Simulation summary

DFT-PBEsol predicts that CaCu5-type lanthanum pentanickel has a mass per unit volume of 8.751 g/cm³, an average nearest-neighbor distance of 2.490 angstrom, a length of lattice vector a of 4.914 angstrom, a lattice parameter c of 3.923 angstrom and an average distance from the Ni site to its first coordination shell of 2.433 angstrom. Experiment gives it a density of 8.3 g/cm³ (CaCu5 type, X-ray density from lattice constants) and a = 5.017, c = 3.987 Å (quoted from Buschow and van Mal).
DFT-PBEsol predicts that L12 TaRh3 (Pm-3m, No. 221) has a mass per unit volume of 14.29 g/cm³, an average nearest-neighbor distance of 2.720 angstrom, a length of lattice vector a of 3.846 angstrom and a Ta-site bond length averaged over the 12 nearest neighbours of 2.720 angstrom. When TaRh3 (Pm-3m) is measured, a = 3.86 Å (L1_2).
DFT (LDA) predicts that YScAlN3 (P3m1, No. 156) has a mass per unit volume of 5.102 g/cm³, an average nearest-neighbor distance of 2.194 angstrom, a length of lattice vector a of 3.157 angstrom, a lattice parameter c of 7.651 angstrom and an Al-site bond length averaged over the 6 nearest neighbours of 2.132 angstrom.
DFT-PBE gives HfWSe8 (P422, No. 89) a mass per unit volume of 7.063 g/cm³, an average nearest-neighbor distance of 2.592 angstrom, a length of lattice vector a of 5.974 angstrom, a lattice parameter c of 6.548 angstrom and a Se-site bond length averaged over the 5 nearest neighbours of 2.810 angstrom.
DFT-PBEsol predicts that Sr2Sn2O5Te (I422, No. 97) (under an applied pressure of 2 GPa) has a mass per unit volume of 6.383 g/cm³.
rev-vdW-DF2 predicts that SbBN2 (P-6m2, No. 187) has a mass per unit volume of 4.493 g/cm³, an average nearest-neighbor distance of 1.871 angstrom, a length of lattice vector a of 3.055 angstrom, a lattice parameter c of 22.02 angstrom and a Sb-site bond length averaged over the 3 nearest neighbours of 1.979 angstrom.
DFT-PBEsol gives Pb5HgSTe5 (Cm, No. 8) a mass per unit volume of 6.937 g/cm³, an average nearest-neighbor distance of 2.915 angstrom, a length of lattice vector a of 16.27 angstrom, a lattice parameter b of 4.708 angstrom, a lattice parameter c of 11.94 angstrom and an interaxial angle β in the conventional cell of 93.04 degrees.
PBE+D3(BJ) predicts that ordered W0.25Mo0.75Se2 (Pm, No. 6) has a mass per unit volume of 7.595 g/cm³, an average nearest-neighbor distance of 2.537 angstrom, a length of lattice vector a of 5.917 angstrom, a lattice parameter b of 3.272 angstrom, a lattice parameter c of 12.50 angstrom and an interaxial angle β in the conventional cell of 94.87 degrees.